## BiPO4 (I41/amd)
DFT-r2SCAN results
remark: without LO-TO splitting
highest optical phonon frequency at Γ: 1018 cm^-1
expt.: BiPO4 (P21/c): highest zone-centre phonon 1076 cm⁻¹ (FTIR of powder)

## C2 N4 Pb1 Sn1 (Pmc2$_1$)
DFT-HSE06 results
theoretical VBM–CBM gap: 2.2 eV